DFT results

In the lab, unstrained GeO2 (rutile, P42/mnm) shows a band gap of 4.68 eV. rutile GeO2 (+2.4% biaxial strain in the (001) plane) was studied in GGA-PBE, where its computed smallest direct gap equals 1.079 eV.
Within GGA-PBEsol, Na2PtH6 [Fm-3m] is found to have a volume of 10.5 Å³/atom.
RuCo2NiSi8 [P2/m] (-2.4% biaxial strain in the (100) plane) was studied in GFN1-xTB (tight binding), where its volume equals 14.7 Å³/atom.
Al4Te2SeS [P3m1] (on the lattice of Ga4Te2SeS) was studied in PBE+D3(BJ), where its computed smallest direct gap equals 0.882 eV.
In experiments on CdSe (P63mc), the shear modulus is 15.3 GPa and the Young's modulus is 42.17 GPa (polycrystal, 295 K, from pulse-echo speeds of sound). Within PBE+D4, B1 CdSe (started as Pmmn) is found to have a shear modulus (Hill average) of 32.14 GPa, a Young's modulus (Hill average) of 83.05 GPa and an energy relative to the wurtzite structure of 53.77 meV/atom.
CaSe2Sn [R-3m] was studied in GGA-PBE, where its hole mass (harmonic mean over directions) equals 0.270 m_e.
Within MACE-MPA-0 (machine-learned potential), HgSSnTe [R3m] (remark: without LO-TO splitting) is found to have a top optical phonon of 147 cm-1.
GaAlSb2 [R3m] was studied in PW91, where its volume equals 30.1 Å³/atom.
In the lab, unstrained Si2Sr (P4332) shows a = 6.534 Å (polycrystal, powder X-ray diffraction). In the lab, unstrained Si2Sr (cubic, P4332) shows a density of 3.35 g/cm³. Within r²SCAN, cubic Si2Sr (-3% biaxial strain in the (111) plane) is found to have a lattice constant a of 6.443 Å, a density of 3.576 g/cm³, a mean distance to the nearest neighbour of 2.619 Å, a shortest distance from Sr to its first shell of neighbours of 3.162 Å, a longest distance from Sr to its first shell of neighbours of 3.416 Å and a strain normal to the (111) plane of 1.535 %.
Co2Fe3Ni [Cmmm] (+3% biaxial strain in the (001) plane) was studied in WC, where its net moment equals 2.12 μB/atom.
Within HSEsol, B2BaO6Zr [R-3] is found to have a computed band gap of 6.11 eV.
Within PET-MAD-S 1.6 (machine-learned potential), AlIn2PbSr2 [P3m1] (+3.6% uniaxial strain along [1-100]) is found to have a volume of 30.2 Å³/atom.